MoSb2Se (space group P21/c)
functional: r²SCAN
states at Fermi level with spin-orbit coupling: 0.23 per eV per atom

CoTi3V2(PO4)6 (space group P1)
functional: r²SCAN+U
elastic constant (C45): -0.6 GPa
elastic constant (C46): -0.7 GPa
elastic constant (C56): -2.6 GPa

PdTe (space group Imm2)
functional: r²SCAN
resistivity times mean free path along worst axis: 31.1 ×10⁻¹⁶ Ω m²

CaLaBiO (space group P4/nmm)
functional: r²SCAN+rVV10
interband ε2 (0.5 eV): 6.2
interband ε2 (0.75 eV): 3.9
interband ε2 (1 eV): 2.5
interband ε2 (1.25 eV): 1.5
interband ε2 (1.5 eV): 1.5
interband ε2 (2 eV): 2.5

KEuPO4 (space group Pnma)
functional: r²SCAN
mean Bader charge (K): 0.85 e
mean Bader charge (Eu): 1.65 e
mean Bader charge (P): 3.84 e
mean Bader charge (O): -1.59 e

YVO3 (space group Imma)
functional: r²SCAN+U
distance to the next valence band of its spin: 0.00 eV

YAgGa2 (space group Pnma)
functional: r²SCAN
unscreened plasma energy of free electrons: 1.57 eV
least unscreened plasma energy over polarisations: 1.02 eV
lowest plasmon: 13.83 eV
sunlight absorbed by an opaque piece: 42 %
daylight through a 10 nm film: 14 %
width of hyperbolic range: 0.00 eV

La2Sc4Ge3O2 (space group I4/mmm)
functional: r²SCAN
interband ε2 (3 eV): 11
interband ε2 (5 eV): 7.6

AgRhF6 (space group P-1)
functional: r²SCAN
effective density of valence states at 300 K: 1.6e+20 per cm³
distance to the next valence band of its spin: 0.19 eV
distance to the valence top of the other spin: 0.33 eV

CH3Cl (space group Cmc2_1)
functional: r²SCAN+rVV10 shifted to the HSE06 gap
refractive index at long wavelengths: 1.59
electronic permittivity: 2.54
refractive index at 589 nm: 1.61
birefringence at long wavelengths: 0.089
birefringence at 589 nm: 0.094
Abbe number: 63

BaMnO2Se (space group Cmcm)
functional: r²SCAN
bulk modulus: 53 GPa

BaMoO3 (space group P4/mmm)
functional: r²SCAN
mean spins with what they induce (Mo): 1.54 μB

Sc4Rh2PtSn (space group R-3m)
functional: r²SCAN
states at the Fermi level per eV per atom of its element (Sc 3d): 0.33
states at the Fermi level per eV per atom of its element (Rh 4d): 0.46
states at the Fermi level per eV per atom of its element (Pt 5d): 0.24
states at the Fermi level per eV per atom of its element (Sn 5s): 0.020
states at the Fermi level per eV per atom of its element (Sn 5p): 0.28

Ca2OSe (space group P4/nmm)
functional: r²SCAN
formation energy: -2.70 eV per atom

TiNiSi-type YbPdSb
functional: r²SCAN
volume: 22.1 Å³ per atom
experiment: volume = 21.76 Å³/atom (diffraction)

inverse perovskite Ba3GeO (space group Pnma)
functional: HSE06
calculated band gap: 0.59 eV
experiment: band gap = 0.58 eV (orthorhombic inverse perovskite, ceramic, 300 K, diffuse reflectance)

La8Au2Zn (space group C2/m)
functional: r²SCAN
interband ε2 (0.5 eV): 90
interband ε2 (0.75 eV): 64
interband ε2 (1 eV): 46
interband ε2 (1.25 eV): 39
interband ε2 (1.5 eV): 33
interband ε2 (2 eV): 22

Sc2RhPdAl4 (space group Amm2)
functional: r²SCAN
absorption of a small sphere in water (400 to 700 nm): 19 μm²/μm³
absorption of a small sphere in water (700 to 1350 nm): 5.8 μm²/μm³

LiHI (space group Immm)
functional: r²SCAN+rVV10 shifted to the HSE06 gap
refractive index at 589 nm (along a): 1.75
refractive index at 589 nm (along b): 1.76
refractive index at 589 nm (along c): 1.73

CsUOSe2 (space group P21/m)
functional: r²SCAN+rVV10
calculated least direct gap: 1.04 eV
calculated band gap with spin-orbit coupling: 0.80 eV

Sc2TiIn3 (space group Cmmm)
functional: r²SCAN
states at the Fermi level per eV per atom of its element (Sc 3d): 0.62
states at the Fermi level per eV per atom of its element (Ti 3d): 0.72
states at the Fermi level per eV per atom of its element (In 5s): 0.020
states at the Fermi level per eV per atom of its element (In 5p): 0.14

ZrFe4Ge2 (space group Pnnm)
functional: r²SCAN
electrons per atom (filled shells, Zr 4d): 3.2
band centre from the Fermi level (filled shells, Zr 4d): -2.41 eV
electrons per atom (filled shells, Fe 3d): 6.8
band centre from the Fermi level (filled shells, Fe 3d): -2.61 eV
electrons per atom (filled shells, Ge 4s): 1.4
band centre from the Fermi level (filled shells, Ge 4s): -9.77 eV

Er2Co(SO4)2(TeO3)2 (space group P-1)
functional: r²SCAN+U
electrons per atom (filled shells, Er 5d): 1.1
band centre from the valence band top (filled shells, Er 5d): -4.17 eV
electrons per atom (filled shells, Co 3d): 7.2
band centre from the valence band top (filled shells, Co 3d): -2.26 eV
electrons per atom (filled shells, Te 5s): 1.3
band centre from the valence band top (filled shells, Te 5s): -8.32 eV

K2AgGaF6 (space group Fm-3m)
functional: r²SCAN
electrons per atom (filled shells, Ga 4p): 0.5
band centre from the valence band top (filled shells, Ga 4p): -5.45 eV
electrons per atom (filled shells, F 2p): 5.7
band centre from the valence band top (filled shells, F 2p): -4.01 eV